DFT results

[DFT-PBEsol] hexagonal GaAlIn2O6 (P-6m2): lattice parameter a = 3.293 Å, lattice parameter c = 11.98 Å
[DFT-PBE] orthorhombic NiCo3Si8 (Cmmm): lattice parameter a = 7.585 Å, b-axis lattice constant = 10.75 Å, lattice parameter c = 3.796 Å
[DFT-PBEsol] monoclinic Li2H2SeO5 (P2_1): lattice parameter a = 5.624 Å, b-axis lattice constant = 4.941 Å, lattice parameter c = 8.448 Å, interaxial angle β in the conventional cell = 106.9 degrees [measured: a = 5.586, b = 5.009, c = 8.435 Å (single crystal, 100 K, single-crystal X-ray diffraction, on the paper's own axes)]
[DFT-PBEsol] WMoSe4, P substituting for Se (next to 2 Mo and 1 W) in a sheet, 1 in 24: lattice parameter a = 3.263 Å, b-axis lattice constant = 5.653 Å, thickness between the outermost atoms = 3.412 Å, average distance from the dopant site to its 3 nearest neighbors = 2.439 Å, relative variation of the area per atom = -0.398 %
[DFT-PBEsol] ZrSiC2 (P63mc): lattice parameter a = 3.283 Å, lattice parameter c = 11.22 Å, ρ = 4.543 g/cm³, mean NN distance = 1.970 Å, closest atom–atom distance = 1.897 Å
[DFT-PBEsol] In6TeSe3S2, isolated sheet: lattice parameter a = 6.913 Å, mean NN distance = 2.608 Å, thickness between the outermost atoms = 5.531 Å, average distance between In and its 4 nearest neighbours = 2.668 Å
[PBE+D3(BJ)] hexagonal GaTlSeTe (P6_3mc): lattice parameter a = 4.067 Å, lattice parameter c = 16.68 Å, ρ = 6.682 g/cm³, mean NN distance = 2.657 Å, average interlayer spacing = 8.340 Å
[r2SCAN+D3(BJ)] BiSb3Se3Te3 (Cm): lattice parameter a = 7.251 Å, b-axis lattice constant = 4.182 Å, lattice parameter c = 20.14 Å
[DFT-PBEsol] rhombohedral TaSi4C5 (R3m), B dopant on a C site (BC) (site 5 of 5), 20% B: lattice parameter a = 3.159 Å, lattice parameter c = 40.00 Å, average distance from the dopant site to its 4 nearest neighbors = 1.989 Å, ΔV_atom/V_atom = 4.101 %
[r2SCAN+D3(BJ)] ZrCl3 (P63/mcm), P substituting for Cl, 1 in 18: lattice parameter a = 6.325 Å, lattice parameter c = 6.156 Å, average distance from the dopant site to its 2 nearest neighbors = 2.401 Å, ΔV_atom/V_atom = 1.766 %
[DFT-PBE] GaAs (I-4m2), Ge substituting for As, under +1% of biaxial strain in the (001) plane, 6.25% Ge: lattice parameter a = 4.119 Å, lattice parameter c = 5.717 Å, average distance from the dopant site to its 4 nearest neighbors = 2.468 Å, ΔV_atom/V_atom = -0.026 %
[PBE+D3(BJ)] trigonal HfSTe (P3m1), Sb dopant on a Te site (SbTe), 1 in 9: lattice parameter a = 3.717 Å, lattice parameter c = 6.270 Å, average distance from the dopant site to its 3 nearest neighbors = 2.936 Å, ΔV_atom/V_atom = -0.649 %